Calculated properties

crystal & space group & system & functional & remark & result & lab value \\
\hline
LaY$_{2}$Co$_{4}$Pb$_{2}$ & C2/m & - & r2SCAN meta-GGA & - & near-E$_{F}$ spin polarization -55.36 %; maximum spin magnetic moment on a single atom 1.551 μ_B & - \\
SrAl$_{2}$PbO$_{6}$ & R32 & - & DFT (PBEsol) & - & E$_{form}$ -2.4 eV/atom & - \\
Pb$_{4}$Mg$_{2}$Se$_{5}$Te & P$\bar{3}$m1 & +2.4% biaxial strain in the (11-20) plane, other dimensions held & HSE06 hybrid DFT & - & m$_{e}$* 0.26 m_0 & - \\
CO$_{2}$ & R$\bar{3}$c & - & GW (G0W0 from r²SCAN) & - & computed bandgap 10.8 eV & - \\
SrVS$_{3}$ & Cmc2$_{1}$ & - & SevenNet-0 (machine-learned potential) & - & cell volume per atom 21 Å3/atom & - \\
Sc$_{4}$SiPS$_{2}$ & Cccm & - & BEEF-vdW & doubtful: it includes the strain energy of another functional's geometry & E$_{form}$ -1.5 eV/atom & - \\
Hf$_{3}$Pd$_{2}$Pb$_{3}$ & P$\bar{6}$2m & - & r2SCAN meta-GGA & - & E$_{form}$ -0.3 eV/atom & - \\
HgP$_{2}$ & P6$_{3}$/mmc & +3% biaxial strain in the (0001) plane & HSE06+D3 & - & out-of-plane strain ε$_{⊥}$ for the (0001) orientation -0.836 % & - \\
NbPt$_{3}$ & P2$_{1}$/m & at 15 GPa & HSE06 hybrid DFT & - & computed bandgap 0.0 eV & - \\
Mg$_{2}$PbSe$_{2}$Te & Cmc2$_{1}$ & on the lattice of Mg2CdSe2Te & LAK & - & direction-averaged hole mass m$_{h}$ (harmonic mean) 0.839 m_0 & - \\
RbKSrCr$_{2}$O$_{8}$ & R3m & +4.5% biaxial strain in the (0001) plane & HSE06 hybrid DFT & doubtful & direction-averaged hole mass m$_{h}$ (harmonic mean) 3.594 m_0 & - \\
Cu$_{2}$CrSiSe$_{4}$ & I$\bar{4}$2m & - & r2SCAN meta-GGA & - & net magnetization 0.5 μ_B/atom & - \\
CsRbNiBr$_{5}$ & Imm2 & - & HSE06 hybrid DFT & - & net magnetization 0.1 μ_B/atom & - \\
Pb$_{3}$Te$_{2}$Br$_{2}$ & C2/m & - & r²SCAN0 & - & computed bandgap 2.4 eV & - \\
MnIrZn$_{4}$ & C2/m & - & DFT (PBEsol) & - & density of states within about 0.4 eV of the Fermi energy 0.355 states/eV per atom; shear modulus (VRH average) 77.82 GPa; aggregate Young's modulus Y (VRH) 199.6 GPa; maximum spin magnetic moment on a single atom 3.504 μ_B; ν (Hill average) 0.282; aggregate compressional wave velocity V$_{P}$ 4.934 km s⁻¹ & - \\
Ta$_{7}$In & Cmmm & at 3 GPa & MGGAC & - & density of states within about 0.2 eV of the Fermi energy 0.739 states/eV per atom & - \\
WO3 & P4/nmm & +1.5% shear strain between [001] and [100] & N12-SX & - & computed E$_{g}$ (direct) 1.998 eV; E$_{strained}$ − E$_{unstrained}$ 0.637 meV/atom; shear component of the stress tensor 0.982 GPa & unstrained WO3 (P21/c): smallest direct gap = 3.5 eV (direct optical gap, photoelectrochemical) \\
L12 VPd$_{3}$ & - & - & PBEsol+DMFT & - & largest local d moment surviving at long times in the paramagnet 1.740 μ_B; highest instantaneous on-site magnetic moment of the d electrons 2.446 μ_B; quasiparticle mass renormalization 2.602 & - \\
SrRu$_{2}$Sn$_{2}$ & I4/mmm & - & MACE-MPA-0 (machine-learned potential) & - & shear modulus (VRH average) 32.65 GPa; aggregate Young's modulus Y (VRH) 87.56 GPa; single-crystal elastic constant C11 120.3 GPa; single-crystal elastic constant C12 71.05 GPa; single-crystal elastic constant C13 78.55 GPa; single-crystal elastic constant C33 129.7 GPa & - \\
Sr2SnRuO6 & C2/m & - & LAK & doubtful: it includes the strain energy of another functional's geometry & E$_{form}$ -2.3 eV/atom & - \\
FeCoAs & P$\bar{6}$2m & - & SevenNet-0 (machine-learned potential) & - & lowest optical phonon frequency at Γ (imaginary shown as negative) 14.36 1/cm & - \\
Sc$_{2}$ZrNiCu$_{2}$Al$_{3}$ & Amm2 & +0.75% biaxial strain in the (100) plane & HSE06 hybrid DFT & - & density of states within about 0.2 eV of the Fermi energy 0.364 states/eV per atom; E$_{strained}$ − E$_{unstrained}$ 0.360 meV/atom; avg. in-plane stress (+ = tension) 0.869 GPa & - \\
Ti6RuRh & I4/mmm & - & PET-OMat-S (machine-learned potential) & - & lowest optical phonon frequency at Γ (imaginary shown as negative) 136.8 1/cm & - \\
H$_{4}$MnO$_{2}$Cl$_{2}$ & C2/m & -3% uniaxial strain along [001] & LDA+U & not the ground state & direction-averaged hole mass m$_{h}$ (harmonic mean) 1.317 m_0; maximum spin magnetic moment on a single atom 4.508 μ_B & - \\
Ir$_{8}$Si & I4/mmm & on the lattice of Ni8Si & r2SCAN meta-GGA & - & single-crystal elastic constant C33 1586 GPa; single-crystal elastic constant C44 596.2 GPa; ν (Hill average) 0.349; aggregate compressional wave velocity V$_{P}$ 7.982 km s⁻¹; transverse sound velocity v$_{t}$ of the polycrystalline aggregate 3.842 km s⁻¹; θ$_{D}$ from elastic constants 588.1 K & - \\
PtRu$_{8}$ & I4/mmm & on the lattice of PtNi8 & HSE06 hybrid DFT & - & computed bandgap 0.0 eV & - \\
V2Co & P-3m1 & - & PET-OMat-S (machine-learned potential) & - & cell volume per atom 12 Å3/atom & - \\
cubic NbWMn2 & Pm-3m, No. 221 & - & r2SCAN meta-GGA & - & cell volume per atom 14 Å3/atom & - \\
La$_{4}$PtNi$_{2}$Pd & Pmm2 & - & DFT (PBEsol) & - & density of states within about 0.2 eV of the Fermi energy 0.770 states/eV per atom & - \\
Hf2TiO5 & Cmc21 & at 4 GPa & DFT (PBEsol) & doubtful: it relaxed to a cell whose proportions differ from the given one's by over 8% & cell volume per atom 13 Å3/atom & - \\
NiO & P3m1 & - & DFT (PBEsol) & - & cell volume per atom 11 Å3/atom & NiO (Fm-3m): volume = 9.08 Å³/atom (diffraction) \\
HfTi3Co2Au2 & Cm & - & DFT (PBEsol) & - & density of states within about 0.4 eV of the Fermi energy 0.874 states/eV per atom & - \\